1. WZ indium phosphide: HSE06 calculated direct band gap 1.288 eV; vs experiment: InP (P63mc): band gap = 1.42 eV (nanostructure, 300 K, photoluminescence)
2. PbSiGe2 (P3m1), +0.8% biaxial strain in the (0001) plane: PBEsol volume per atom 26.7 Å3/atom
3. orthorhombic Pb$_{2}$SSe (Amm2, #38): r²SCAN+rVV10 hole effective mass m$_{h}$* harmonically averaged over directions 0.237 m₀
4. tetragonal LiKTe (P4/nmm, #129), +3% biaxial strain in the (001) plane: LDA energy relative to the unstrained structure 5.443 meV atom⁻¹, average in-plane stress (σ$_{xx}$ + σ$_{yy}$)/2 (tensile > 0) 1.144 GPa